DFT results

wurtzite AlAs (P63mc) by r²SCAN → ω$_{max}$(Γ) of the simulation cell 366.2 cm-1
κ-Co$_{3}$AlC (Pm$\bar{3}$m, #221) by LDA → ΔE$_{f}$ -0.3 eV per atom
Ba2BiNbO6 (C2/m) by r²SCAN → lowest optical-branch frequency at the BZ center (negative for an imaginary mode) 41.30 cm-1, direction-averaged optical dielectric constant 5.468, n$_{∞}$ (orientational average) 2.338
Ca$_{2}$LaN$_{2}$ (C2/m, #12) by r2SCAN+SOC → calculated bandgap energy 0.0 eV
Ca2AlNO2 (Cmc21) by MS1 → volume 15 Å^3/atom
ordered In$_{0.5}$Al$_{0.5}$N (P3m1, #156), under 2.5 GPa pressure by PBEsol → volume 13 Å^3/atom
Ag3CuPd2Sn2 (Amm2) by SevenNet-0 (machine-learned potential) → Voigt–Reuss–Hill shear modulus 15.12 GPa, VRH Young's modulus 43.17 GPa, ν$_{H}$ 0.428, polycrystalline longitudinal sound velocity 3.471 km/s, S-wave velocity of the polycrystalline material 1.233 km/s, θ$_{D}$ from elastic constants 160.7 K
ordered In$_{0.4}$Ga$_{0.4}$Al$_{0.2}$Sb (Imm2, #44) by PBEsol → compression modulus 48 GPa
VF$_{2}$Cl$_{2}$ (P2/c, #13), under 3 GPa pressure by HSE06+D3(BJ) → net magnetic moment μ 0.2 μB/atom
Sr$_{3}$P$_{2}$ (strontium phosphide) (P$\bar{3}$m1, #164) by r²SCAN (remark: doubtful: it relaxed to a cell whose proportions differ from the given one's by over 8%) → ΔE$_{f}$ -1.2 eV per atom [experiment: Sr3P2 (phase not stated): formation enthalpy -160.03 kcal/mol (298 K)]
SrMg$_{2}$Bi$_{2}$ (I4/mmm, #139), biaxially strained by +1% in the (001) plane by r²SCAN → lowest optical-branch frequency at the BZ center (negative for an imaginary mode) 42.93 cm-1
Nb$_{2}$Ru (P$\bar{3}$m1, #164), at the lattice parameters of Hf$_{2}$Ru by HSE06 → lowest optical-branch frequency at the BZ center (negative for an imaginary mode) 119.3 cm-1
Sr2PdPtCd6 (Amm2) by r2SCAN+SOC (remark: doubtful) → density of states N(E) averaged over approximately E$_{F}$ ± 0.2 eV 0.467 states/eV per atom
BeZn3S2Se2 (Amm2) by MGGAC → calculated bandgap energy 3.2 eV
ZrHf$_{2}$CN$_{2}$ (Imm2, #44) by PET-OMat-S (machine-learned potential) → compression modulus 239 GPa
ZnHg2Te3 (I212121) by HSE06 (remark: doubtful: it includes the strain energy of another functional's geometry) → ΔE$_{f}$ -0.3 eV per atom
SrCuZnGa$_{2}$ (I$\bar{4}$m2, #119) by vdW-DF-cx → volume 19 Å^3/atom
CaBeF4 (I41/a), +3.6% shear strain between [110] and [001] by r²SCAN → elastic strain energy 2.119 meV/atom, τ 1.743 GPa
YTi$_{2}$Rh$_{3}$ (P4/mmm, #123) by r²SCAN → ρ 8.290 g cm⁻³, average nearest-neighbour interatomic distance 2.688 angstrom, a-axis lattice constant 3.087 angstrom, lattice parameter c 10.37 angstrom, average distance from the Ti site to its 8 nearest neighbors 2.649 angstrom
Co2C (Pnnm), +2.4% uniaxial strain along [100], other dimensions held by HSE06 → lowest optical-branch frequency at the BZ center (negative for an imaginary mode) 123.0 cm-1
PbGe5 (P-4m2) by r²SCAN → volume 26 Å^3/atom
NiCuAl (Imm2, #44) by PBEsol → density of states N(E) averaged over approximately E$_{F}$ ± 0.2 eV 0.457 states/eV per atom, ⟨v$_{F}$⟩ 6.267 10⁵ m/s, Voigt–Reuss–Hill shear modulus 56.03 GPa, VRH Young's modulus 151.2 GPa, free-carrier plasma energy averaged over all directions 6.929 eV, direction-averaged resistivity scaling figure of merit (ρ$_{0λ}$) 7.096 10⁻¹⁶ Ω m²
MoCu (Pmmn, #59), at the lattice parameters of TaCu by HSE06 → calculated bandgap energy 0.0 eV
CaAlSnH (P3m1, #156) by LDA → effective mass of electrons 0.21 m₀
ZnGeAs$_{2}$ (zinc germanium arsenide) (P$\bar{4}$m2, #115) by PBEsol → volume 22 Å^3/atom [experiment: ZnGeAs2 (I-42d): volume 22.40 Å³/atom (diffraction)]
TiGa3N4 (Pm-3m) by PBEsol → compression modulus 226 GPa
ordered Hg$_{0.25}$Mg$_{0.75}$Se (P$\bar{4}$3m, #215) by optB86b-vdW (remark: without LO-TO splitting) → top zone-centre optical mode 294 cm-1
Ti3TaSi2 (Cmmm) by SevenNet-l3i5 (machine-learned potential) → compression modulus 140 GPa
Ca$_{2}$AuBi (Fm$\bar{3}$m, #225) by PET-OMat-S (machine-learned potential) → lowest optical-branch frequency at the BZ center (negative for an imaginary mode) 39.88 cm-1
TiSnPtS$_{6}$ (P3m1, #156) by PET-MAD-S 1.6+D3(BJ) (machine-learned potential) (remark: without LO-TO splitting) → top zone-centre optical mode 383 cm-1
Mn$_{5}$Si (Cmmm, #65), under 4 GPa pressure by PBEsol → a-axis lattice constant 3.860 angstrom, length of lattice vector b 8.391 angstrom, lattice parameter c 3.865 angstrom, ρ 8.033 g cm⁻³, average nearest-neighbour interatomic distance 2.378 angstrom, min. Mn–1NN distance 2.371 angstrom
ordered ZrVSn$_{0.5}$Ge$_{0.5}$ (Imma, #74) by optPBE-vdW → volume 19 Å^3/atom